Simulation summary

1T-titanium diselenide, at 6 GPa; GFN1-xTB (tight binding) (remark: doubtful: it relaxed to a cell whose proportions differ from the given one's by over 8%; without LO-TO splitting); highest Γ-point phonon frequency 287 cm⁻¹
Zn2SeTe [R3m], +1.5% biaxial strain in the (0001) plane; PBEsol+D3(BJ); total energy per atom referenced to zero strain 3.621 meV per atom; mean biaxial stress (tension positive) 1.758 GPa
As2Ga6PSb3 [P3m1]; PBE; formation enthalpy -0.22 eV/atom
BiSb6 [C2/m]; LDA; electronic DOS in a window of about ±0.2 eV centered on the Fermi energy 0.504 states/eV per atom
BiLiSe2 [P4mm]; r2SCAN (remark: without LO-TO splitting); highest Γ-point phonon frequency 202 cm⁻¹
Mo4TaTiW2 [P4/mmm]; PET-OMAD-S (machine-learned potential); lowest q = 0 optical phonon frequency ν_opt (minus sign if imaginary) 115.8 cm⁻¹
Ga2Al2SiO8 [C2/m], -1.6% biaxial strain in the (001) plane; PBE; unit cell dimension a 11.94 angstrom; cell parameter along the b axis 2.873 angstrom; cell parameter along the c axis 9.310 angstrom; mass density 4.469 g cm⁻³; average nearest-neighbor distance ⟨dNN⟩ 1.827 angstrom; shortest Al–neighbor distance in the first coordination shell 1.864 angstrom
FeMnNiPd [Pmmm]; PBE; electronic DOS in a window of about ±0.2 eV centered on the Fermi energy 1.045 states/eV per atom; average electron speed at the Fermi level 3.086 10⁵ m/s; spin polarization ratio near the Fermi energy -56.77 %; maximum spin magnetic moment on a single atom 3.499 μ_B
WC-type MoN [P-6m2]; LDA (remark: doubtful: it includes the strain energy of another functional's geometry); formation enthalpy -0.74 eV/atom; vs experiment: MoN (phase not stated): formation enthalpy -70 kJ/mol, or -0.363 eV/atom
SiGeF8 [C2/m]; LDA (remark: doubtful: it relaxed to a cell whose proportions differ from the given one's by over 8%); volume 10.5 Å3/atom
C2CoFeO6 [R-3], -0.8% biaxial strain in the (0001) plane; LDA; volume 8.7 Å3/atom
Co3PtS2Sn [R-3m]; PBEsol; maximum spin magnetic moment on a single atom 0.781 μ_B
ordered Sn0.5Ge0.5Se, freestanding sheet, +3% biaxial strain in its plane; HSE06; computed band gap 1.66 eV
Al2GaP2Sb [P3m1]; r2SCAN; lowest q = 0 optical phonon frequency ν_opt (minus sign if imaginary) 60.08 cm⁻¹
CMgSeSn [R3m], -2.4% uniaxial strain along [11-20]; MACE-MPA-0 (machine-learned potential); volume 21.7 Å3/atom
vysotskite (palladium(II) sulfide), at 6 GPa; PBE; volume 16.8 Å3/atom; vs experiment: PdS (P42/m) at ambient pressure: volume 17.08 Å³/atom (diffraction)
Ba2ZrHfO6 [P4/mmm]; PBE; computed lowest direct bandgap 3.475 eV
HfNi6Ge3Si3 [P-6m2]; PBEsol; electronic DOS in a window of about ±0.4 eV centered on the Fermi energy 0.552 states/eV per atom
K4BiNbCl12 [R-3m]; PBEsol (remark: doubtful); harmonic average of the effective mass of holes over crystal directions 2.506 mₑ
InAlN2 [R-3m]; PET-OMat-S (machine-learned potential); shear modulus (VRH average) 118.4 GPa; Young's modulus E in the Hill approximation 293.9 GPa; C11 374.4 GPa; C12 126.2 GPa; C13 69.47 GPa; C33 422.2 GPa
L12 PdCu3 [Pm-3m], started as Pm-3m; PBE (remark: doubtful); average electron speed at the Fermi level 6.314 10⁵ m/s
rock-salt sodium fluoride [Fm-3m]; r2SCAN; volume 12.0 Å3/atom; vs experiment: volume 12.49 Å³/atom (341 K, diffraction)
Cs2LiTe3 [Cmcm]; r2SCAN (remark: doubtful); electronic DOS in a window of about ±0.4 eV centered on the Fermi energy 0.391 states/eV per atom
Bi2RuFeO6 [C2/m], at 1.5 GPa; LAK; electronic DOS in a window of about ±0.2 eV centered on the Fermi energy 0.264 states/eV per atom; spin polarization ratio near the Fermi energy -98.21 %; maximum spin magnetic moment on a single atom 4.076 μ_B